DFT results

DFT-PBEsol run on rocksalt TiC, (001) surface plane, film thickness 10.7 Å finished: work function = 4.68 eV [experiment: work function = 3.8 eV ((001) face, experiment quoted from Oshima et al.)]
AM05 run on Al4Ni3 (space group C2/m, no. 12), (001) surface plane, film thickness 4.6 Å finished: work function = 4.13 eV